{"compound": "hafnium zirconium tantalum selenide (Hf2ZrTaSe8)", "system": "2D sheet, +0.5% uniaxial strain in its plane, at right angles to a shortest lattice vector", "method": "WC", "average DOS within approximately ±0.2 eV of the Fermi level [states/eV per atom]": 0.309}
{"compound": "α-Zr", "method": "DFT (PBE)", "average volume per atom [Å3/atom]": 23.6, "lab value": "volume = 23.28 Å³/atom (diffraction)"}
{"compound": "barium hafnium aluminum arsenide (Ba3Hf3Al2As2)", "space_group": "P-4m2", "method": "SevenNet-l3i5 (machine-learned potential)", "average volume per atom [Å3/atom]": 37.7}
{"compound": "potassium tungsten chloride (K2WCl6)", "space_group": "Fm-3m", "method": "DFT (PBEsol)", "average volume per atom [Å3/atom]": 25.0}
{"compound": "GaAl6PAs6", "space_group": "Imm2", "system": "+4.5% shear strain between [010] and [100]", "method": "DFT (PBE)", "average nearest-neighbor distance ⟨dNN⟩ [Å]": 2.464, "shortest Al nearest-neighbour distance [Å]": 2.417, "longest center-to-vertex distance in the Al coordination polyhedron [Å]": 2.478}
{"compound": "TaW2CN2", "space_group": "Amm2", "method": "DFT (r2SCAN)", "average volume per atom [Å3/atom]": 10.4}
{"compound": "indium gallium nitride (InGaN2)", "space_group": "Cm", "method": "DFT (PBEsol)", "directional harmonic mean hole mass ⟨1/mh*⟩⁻¹ [m₀]": 0.221}
{"compound": "Gd-Fe-Ga compound Gd2FeGa7", "space_group": "P4mm", "method": "PBE+U", "lattice parameter a [Å]": 4.179, "unit-cell parameter c [Å]": 10.97}
{"compound": "Si5C4Ge", "space_group": "Imm2", "method": "DFT (PBEsol)", "average DOS within approximately ±0.2 eV of the Fermi level [states/eV per atom]": 0.096}
{"compound": "magnesium tin phosphide (MgSnP2)", "space_group": "I-42d", "method": "MACE-MPA-0 (machine-learned potential)", "average volume per atom [Å3/atom]": 25.2}
{"compound": "GeBiSbTe4", "system": "sheet, -1.5% uniaxial strain along a shortest lattice vector", "method": "HSE06@PBE", "remark": "doubtful", "E_vac − E_CBM [eV]": 3.86}
{"compound": "MnHgSSe", "space_group": "P3m1", "method": "RPBE", "remark": "doubtful", "average DOS within approximately ±0.2 eV of the Fermi level [states/eV per atom]": 0.040, "spin polarization P close to the Fermi level [%]": 38.75}
{"compound": "MgAu2Al", "space_group": "P63/mmc", "method": "DFT (PBE)", "lattice parameter a [Å]": 4.412, "unit-cell parameter c [Å]": 8.714, "ρ_calc [g/cm3]": 10.06, "average nearest-neighbor distance ⟨dNN⟩ [Å]": 2.723, "shortest Au nearest-neighbour distance [Å]": 2.658, "longest center-to-vertex distance in the Au coordination polyhedron [Å]": 2.966}
{"compound": "CoAl", "space_group": "Pm-3m", "system": "on the lattice of IrAl", "method": "DFT (PBEsol)", "magnetization M [μ_B/atom]": 0.00}
{"compound": "hcp Zn", "system": "-2% uniaxial strain along [0001]", "method": "DFT (PBEsol)", "average transverse strain [%]": 0.346}
{"compound": "molybdenum chromium telluride (MoCrTe6)", "space_group": "Fm-3m", "method": "PET-OMat-S (machine-learned potential)", "min. optical phonon freq. at Γ (imag. as negative) [cm^-1]": -147.7}
{"compound": "barium lead tin oxide (BaPb2Sn3O9)", "space_group": "P4/mmm", "method": "DFT (PBE)", "formation energy from the elements [eV per atom]": -1.61}
{"compound": "Mn-Zn compound MnZn4", "space_group": "Im-3m", "system": "+2% uniaxial strain along [001]", "method": "DFT (PBEsol)", "remark": "not the ground state", "largest single-site spin moment (m_max) [Bohr magnetons]": 2.778, "energy difference ΔE with respect to the unstrained lattice [meV atom⁻¹]": 0.047, "stress along the uniaxial loading direction (positive for tension) [GPa]": 0.067}
{"compound": "zinc indium aluminum oxide (Zn2InAlO5)", "space_group": "P63/mmc", "system": "+2% biaxial strain in the (0001) plane, other dimensions held", "method": "r2SCAN+rVV10", "energy difference ΔE with respect to the unstrained lattice [meV atom⁻¹]": 10.75, "average in-plane stress (σxx + σyy)/2 (tensile > 0) [GPa]": 7.300}
{"compound": "cadmium indium oxide (Cd2In2O5)", "system": "2D sheet", "method": "HSE06@PBE", "IP [eV]": 8.88}
{"compound": "tin silicide (Sn9Si)", "space_group": "R3m", "method": "r2SCAN+rVV10", "computed energy gap [eV]": 0.00}
{"compound": "rock-salt CsBr", "system": "at 3 GPa", "method": "GW (G0W0@PBE)", "computed energy gap [eV]": 7.10, "lab value": "CsBr (Pm-3m) at ambient pressure: band gap = 7.3 eV"}
{"compound": "LaBiGa2O6", "space_group": "P4/mmm", "system": "at 9 GPa", "method": "DFT (PBE)", "computed energy gap [eV]": 2.74}
{"compound": "ZrNbCN", "space_group": "P4/mmm", "system": "-1.5% uniaxial strain along [001], other dimensions held", "method": "CHGNet 0.3.0 (machine-learned potential)", "energy difference ΔE with respect to the unstrained lattice [meV atom⁻¹]": 3.527, "stress along the uniaxial loading direction (positive for tension) [GPa]": -6.930}